Calculations on Os$_{2}$PO$_{5}$ in I4$_{1}$/amd with PBEsol yield a volume of 11.6 Å³ per atom.
With mBEEF, we obtain for a neutral lanthanum vacancy (VLa) in LaPt$_{3}$Sn in P4mm (supercell of 30 atoms) a density of states within about 0.4 eV of the Fermi level of 0.400 states/eV per atom.
With HSE06, we obtain for the (11$\bar{2}$0) surface of BaRhCu$_{2}$ in R$\bar{3}$m (6.4 Å slab) (remark: doubtful: it includes the strain energy of another functional's geometry) a surface energy of 1.01 J/m².
With PBEsol, we obtain for substitutional copper on the mercury site (CuHg) (site 1 of 2) in AgHg$_{2}$InS$_{4}$ in Cm (site fraction 1/8) a substitution energy of 0.14 eV.
With rev-vdW-DF2, we obtain for a free-standing 2D crystal of TiSn$_{4}$S$_{8}$Se$_{2}$ in C2/m (1L nanosheet) a calculated smallest direct gap of 0.676 eV.
Calculations on TiNb2Si5Ge in C2 with r2SCAN+SOC yield a formation energy of -0.50 eV per atom.
Calculations on Ba3MgO in Pm-3m with r2SCAN yield a volume of 35.1 Å³ per atom.
With LDA, we obtain for baddeleyite-type titanium dioxide a calculated widest gap near the Fermi level of 2.240 eV and a calculated gap between filled and empty levels of 2.240 eV. Experimentally, TiO2 (TiO2(B)) has a band gap of 3.0 eV (n-type).
Calculations on substitutional gallium on the aluminum site (GaAl) in Ta$_{4}$NiAl in P4/mcc (site fraction 1/4) with HSE06 yield a density of states within about 0.4 eV of the Fermi level of 0.485 states/eV per atom.
Calculations on substitutional cadmium on the antimony site (CdSb) in Cu$_{4}$InSb in F$\bar{4}$3m (site fraction 1/4) with LDA (remark: doubtful: it includes the strain energy of another functional's geometry) yield a substitution energy of -0.60 eV.
Calculations on substitutional antimony on the silicon site (SbSi) (site 5 of 10) in Si$_{5}$C in Cm (x_Sb = 5%) with r2SCAN yield a lattice constant a of 11.87 Å, a lattice constant b of 3.686 Å, a lattice constant c of 10.26 Å, a mean distance from the doped site to its 3 nearest neighbours of 2.349 Å and a change in volume per atom of 3.706 %.
Calculations on neutral interstitial palladium ($\mathrm{Pd_{i}}$) in PdAgF$_{4}$ in P2$_{1}$/c (supercell of 24 atoms) with r2SCAN yield a largest shift of a host atom of 1.506 Å.
With PBEsol+DMFT, we obtain for the (10$\bar{1}$0) surface of Rb$_{2}$LiCrBr$_{6}$ in P$\bar{3}$m1 (18.9 Å slab) a largest lasting moment of a d shell in the paramagnet of 3.161 μB and a largest instantaneous moment of a d shell of 3.331 μB.
Calculations on Ta$_{3}$Nb$_{3}$W$_{4}$Mo$_{2}$ in I4/mmm with N12 yield a volume of 16.5 Å³ per atom.
Calculations on a neutral Al vacancy (site 5 of 5) in InAl5Sb6 in Pm (24-atom cell, from the pure elements) with SCAN (remark: doubtful: it includes the strain energy of another functional's geometry) yield a formation energy of 2.82 eV.
Calculations on V$_{3}$S$_{2}$ in I4/mmm with HSE06+D3(BJ) yield a calculated band gap of 0.00 eV.
Calculations on the (100) surface of YInO3 in Pnma (8.7 Å film) with PBEsol yield a calculated band gap of 1.80 eV. In the lab, bulk YInO3 (P63cm) shows a band gap of 3.8 eV (powder, diffuse reflectance edge).
Calculations on substitutional selenium on the boron site (SeB) in FeB-type titanium monoboride (site fraction 1/16) with r2SCAN yield a substitution energy of 1.35 eV.
Calculations on a neutral aluminum vacancy (VAl) (next to 2 As and 2 Sb) in Ga$_{5}$Al$_{3}$As$_{2}$Sb$_{6}$ in Pm (supercell of 32 atoms) with r2SCAN (remark: doubtful: the k-mesh, or the interpolation on it, may be too coarse) yield a mean outward shift of the defect site's first shell of neighbours of -0.153 Å and a largest shift of a host atom of 0.215 Å.
With TM, we obtain for substitutional ruthenium on the tantalum site (RuTa) (site 1 of 3) in 4Ha-tantalum diselenide (site fraction 1/16) (remark: doubtful: it includes the strain energy of another functional's geometry) a substitution energy of 0.75 eV.
Calculations on the neutral copper interstitial ($\mathrm{Cu_{i}}$) in RuAgBi$_{2}$O$_{6}$ in R3 (supercell of 30 atoms) with PBEsol (remark: doubtful: the moment doesn't fit the electron count, so bands are partly filled on this k-mesh) yield a density of states within about 0.4 eV of the Fermi level of 0.396 states/eV per atom, a spin polarisation near the Fermi level of -15.04 %, a net spin moment of the cell of 3.406 μB and a largest spin moment on one atom of 1.223 μB.
Calculations on substitutional cadmium on the aluminum site (CdAl) (site 1 of 3) in RuCu$_{4}$Al$_{10}$ in I4/mmm (site fraction 1/20) with r2SCAN yield a lattice constant a of 4.079 Å, a lattice constant c of 29.16 Å, a mean distance from the doped site to its 4 nearest neighbours of 2.589 Å and a change in volume per atom of 1.333 %.
With PET-OMat-S (machine-learned potential), we obtain for the (0001) surface of Ag$_{3}$InGa$_{3}$ in P6$_{3}$/mmc (11.9 Å slab) a surface energy of 0.43 J/m².
With HSE06+D3(BJ), we obtain for S substituting for N in C3N in Cmmm (25% S) (remark: doubtful: the moment doesn't fit the electron count, so bands are partly filled on this k-mesh) a calculated gap between filled and empty levels of 0.000 eV, a net spin moment of the cell of 0.778 μB and a largest spin moment on one atom of 0.440 μB.